First-principles data

According to MACE-MPA-0 (machine-learned potential), CdMnTe2 [P-4m2] has a compression modulus of 38 GPa. When Cd0.5Mn0.5Te (alloy, zincblende, F-43m) is measured, the bulk modulus is 40 GPa (ultrasonic). At the MACE-MPA-0+D3(BJ) (machine-learned potential) level, cubic antimony sesquioxide (Sb2O3) [No. 227] ((001)-plane biaxial strain: +1%) shows a strain energy of 0.478 meV/atom and a mean in-plane stress (negative in compression) of 0.424 GPa. At the DFT (PBE) level, BaPSe3 [P21/c] (+0.8% uniaxial strain along [001]) shows an atomic volume of 30 Å^3/atom. When unstrained BaPSe3 (P21/c) is measured, the volume is 28.68 Å³/atom (diffraction). At the DFT (PBEsol) level, trigonal W3MoB8 [No. 156] shows an electronic DOS in a window of about ±0.4 eV centered on the Fermi energy of 0.282 states/eV per atom. At the DFT (PBEsol) level, rhombohedral indium gallium zinc oxide (InGaZnO4) [No. 160] ((0001)-plane biaxial strain: +2%) shows a perpendicular strain ε⊥ along the (0001) normal of -1.960 %. At the DFT (PBEsol) level, orthorhombic In4Al2As3Sb3 [No. 38] (P = 3 GPa) shows a calculated VBM–CBM gap of 0.0 eV. According to DFT (PBEsol), trigonal HfW2CN2 [No. 156] (in the unit cell of HfNb2CN2) has an electronic DOS in a window of about ±0.2 eV centered on the Fermi energy of 0.484 states/eV per atom. According to PET-OMat-S (machine-learned potential), tetragonal barium ferroniobate (Ba2FeNbO6) [No. 123] ((001)-plane biaxial strain: -1%) has an atomic volume of 14 Å^3/atom. At the GW (G₀W₀@PBEsol) level, anatase (titanium(IV) oxide) shows a calculated minimum vertical band gap of 4.053 eV. In experiments on it, the smallest direct gap is 3.5 eV (anatase). At the PET-OMAD-S (machine-learned potential) level, HfMoN2 [P-3m1] (remark: without LO-TO splitting) shows a highest phonon wavenumber at q = 0 (without LO–TO splitting) of 540 cm⁻¹. At the DFT (PBEsol) level, tetragonal silver gallium ditelluride (AgGaTe2) [No. 140] shows an electronic DOS in a window of about ±0.4 eV centered on the Fermi energy of 0.289 states/eV per atom. According to rev-vdW-DF2, LiPdCd2 [Fm-3m] (at 5 GPa) has a calculated VBM–CBM gap of 0.0 eV.